Simulation summary

Formula	Space group	System	lab value	Method	Remark	Result
S	Cmcm, No. 63	pressure: 6 GPa	S (Fddd) at ambient pressure: highest zone-centre phonon 477 cm⁻¹ (the highest of the modes with A_g symmetry, below 20 K, by vibrational spectroscopy)	r2SCAN+D3(BJ)	without LO-TO splitting	top zone-centre optical mode 764 cm-1
Nb3Te2	I4/mmm	+1% biaxial strain in the (001) plane	-	LDA	-	DOS near EF (about ±0.2 eV) 0.539 states/eV per atom